DFT results

formula & symmetry & case & method & remark & result & measured \\
\hline
Ag$_2$BiPO$_6$ & R3 & -2.4% uniaxial deformation along [0001] & LDA & - & lattice constant a 5.303 Å; lattice constant c 14.74 Å; density 7.657 g/cm³; mean distance to the nearest neighbour 1.863 Å; shortest distance from Ag to its first shell of neighbours 2.181 Å; longest distance from Ag to its first shell of neighbours 2.391 Å & - \\
MoSSe & - & atomically thin sheet, +2% in-plane biaxial strain & r²SCAN & - & calculated band gap 1.22 eV & - \\
AlB2-type titanium diboride & - & - & r²SCAN & - & elastic constant C33 468.4 GPa; elastic constant C44 263.9 GPa; Poisson's ratio (Hill average) 0.117; longitudinal speed of sound in a polycrystal 11.70 km/s; transverse speed of sound in a polycrystal 7.706 km/s; elastic Debye temperature 1229 K & C33 = 454.5 GPa (single crystal, 300 K, rectangular parallelepiped resonance), C44 = 260 GPa (single crystal, dynamic resonance), Poisson's ratio = 0.11 (polycrystal), longitudinal speed of sound = 11.3 km/s (ceramic, average over several tests, plate impact tests), transverse speed of sound = 7431 m/s (ceramic), Debye temperature = 842 K \\
Ga3ScAl2N6 & P31m & - & GW (G0W0@PBE) & - & calculated smallest direct gap 3.947 eV & - \\
NaCo₅O₃F₅ & No. 8 & - & GGA-PBE & not the ground state & formation energy -1.30 eV per atom & - \\
HfSSe & C2/m & shear strain of +2.25% between the [010] and [001] directions & RPBE & - & hole mass (harmonic mean over directions) 0.268 m_e & - \\
ZrCoSi2 & Pmn21 & - & r2SCAN+rVV10 & - & density of states within about 0.2 eV of the Fermi level 0.419 states/eV per atom & - \\
Si$_3$GeO$_8$ & C2 & - & GGA-PBEsol & - & electron effective mass 0.59 electron masses & - \\
V$_5$Ga$_2$Sn & Fmmm & - & GGA-PBE & - & magnetic moment 0.00 μB per atom & - \\
Mo3SiC4 & P-43m & - & r²SCAN & - & calculated band gap 0.00 eV & - \\
NiAl5 & C2/m & - & GGA-PBE & - & shortest distance from Al to its first shell of neighbours 2.624 Å; longest distance from Al to its first shell of neighbours 3.016 Å & - \\
cubic perovskite barium metaplumbate & - & - & MACE-MPA-0 (machine-learned potential) & - & volume 16.5 Å³ per atom & BaPbO3 (C2/m): volume = 15.47 Å³/atom (diffraction) \\
ZrTaSiGe & Pmm2 & - & GGA-PBEsol & - & lattice constant a 3.724 Å; lattice constant b 7.640 Å; lattice constant c 4.773 Å; density 9.119 g/cm³; mean distance to the nearest neighbour 2.652 Å; shortest distance from Zr to its first shell of neighbours 2.708 Å & - \\
NaBaCeAsO₆ & No. 216 & - & PET-OMat-S (machine-learned potential) & - & volume 13.9 Å³ per atom & - \\
lanthanum scandate (LaScO$_3$) & P3m1 & using the LaYO$_3$ cell parameters & HSE03 & - & calculated band gap 4.70 eV & unstrained LaScO3 (Pnma): band gap = 6.0 eV (onset of optical conductivity) \\
ThCr2Si2-type BaRh$_2$As$_2$ & I4/mmm & -1% uniaxial deformation along [100] & r²SCAN & - & lattice constant c 13.09 Å; density 7.674 g/cm³; mean distance to the nearest neighbour 2.636 Å; shortest distance from As to its first shell of neighbours 2.439 Å; longest distance from As to its first shell of neighbours 2.451 Å; mean transverse strain 0.334 % & unstrained BaRh2As2 (tetragonal ThCr2Si2 type, I4/mmm): a = 4.053, c = 12.77 Å (single crystal X-ray diffraction) \\
WReS$_3$Se & P3m1 & - & r²SCAN & doubtful: it includes the strain energy of another functional's geometry & formation energy -0.54 eV per atom & - \\
HfTiO$_2$S$_2$ & Cmmm & external pressure of 8 GPa & GGA-PBEsol & - & calculated band gap 0.00 eV & - \\
Sc$_4$InN$_5$ & C2/m & -1% uniaxial deformation along [100] & GGA-PBE & - & volume 11.8 Å³ per atom & - \\
NiCu2Zn & P4/mmm & +1.6% biaxial strain in the (001) plane & GGA-PBEsol & - & density of states within about 0.2 eV of the Fermi level 0.278 states/eV per atom; mean Fermi velocity 6.776 10⁵ m/s; energy relative to the unstrained cell 3.277 meV/atom; mean in-plane stress, positive in tension 2.785 GPa & - \\
CrTiCN & P4/mmm & -1% uniaxial deformation along [100] & PET-OMat-S (machine-learned potential) & not the ground state & volume 9.5 Å³ per atom & - \\
MnZr$_2$O$_5$ & Cmcm & - & PBE+U & - & formation energy -3.42 eV per atom & - \\
InGaAlP$_3$ & Cm & -4.5% axial strain along [010] at fixed cross-section & r²SCAN & - & hole mass (harmonic mean over directions) 0.296 m_e; energy relative to the unstrained cell 22.94 meV/atom; uniaxial stress, positive in tension -7.580 GPa & - \\
RuNiPtAl$_2$ & I4mm & - & MACE-MPA-0 (machine-learned potential) & - & volume 13.7 Å³ per atom & - \\